DFT results

Crystal; Symmetry; experimental value; Functional; Calculated least direct gap [eV]; Density [g/cm³]; Energy above competing phases [meV/atom]
BN; R3m, no. 160; "BN (hexagonal (layered), P63/mmc): smallest direct gap 6.42 eV (film, 300 K, photocurrent excitation spectroscopy); BN (phase not stated): density 2.27 g/cm³ (theoretical density)"; HSE06+D3; 9.31; 3.59; 12